DFT results

La3Ni2Zn2Si4 [Immm] / DFT (r2SCAN) / volume per atom: 19 Å^3/atom
Y2Al [I4/mmm] / DFT (r2SCAN) / volume per atom: 27 Å^3/atom
Mg5Pt6Cu [Immm] / DFT (r2SCAN) / volume per atom: 15 Å^3/atom
BaCu3As2 [C2/m] / DFT (r2SCAN) / volume per atom: 19 Å^3/atom
Y2InPb3 [Cmmm] / DFT (r2SCAN) / volume per atom: 28 Å^3/atom
K2CaCuCl5 [Cmc2_1] / r2SCAN+rVV10 / volume per atom: 25 Å^3/atom
Rb4Br3F [P2/c] / r2SCAN+rVV10 / volume per atom: 35 Å^3/atom
Ca2FeRhO6 [P-1] / r2SCAN+U / volume per atom: 11 Å^3/atom
SrFeNb2N4 [Cmcm] / DFT (r2SCAN) / volume per atom: 12 Å^3/atom
RbLiGaI3 [P2_1/m] / r2SCAN+rVV10 / volume per atom: 39 Å^3/atom
Rb3P6N11 [P4132] / DFT (r2SCAN) / volume per atom: 15 Å^3/atom
LaMgTl [P-62m] / DFT (r2SCAN) / volume per atom: 29 Å^3/atom [experiment: volume = 28.07 Å³/atom (diffraction)]
Sr2Ag5Al5 [Amm2] / DFT (r2SCAN) / volume per atom: 21 Å^3/atom
Co2RhSn3 [Cmmm] / DFT (r2SCAN) / volume per atom: 18 Å^3/atom
FeF3 [R-3] / r2SCAN+U+rVV10 / volume per atom: 13 Å^3/atom [experiment: FeF3 (R-3c): volume = 12.98 Å³/atom (diffraction)]
YIr2Ge4 [Pnma] / DFT (r2SCAN) / volume per atom: 17 Å^3/atom